r2SCAN gives AgGaSi$_{2}$As$_{2}$P$_{2}$ in P$\bar{4}$ an atomic volume of 20.9 Å^3/atom. r²SCAN+U predicts that V2O5 in P42/m has an atomic volume of 11.4 Å^3/atom. In the lab, V2O5 (Pmmn) shows a volume of 12.91 Å³/atom (diffraction). r²SCAN+rVV10 predicts that InSb$_{10}$Te in P3m1 has an atomic volume of 30.6 Å^3/atom. r²SCAN+rVV10 gives MnAlSi in C2/c an atomic volume of 12.2 Å^3/atom.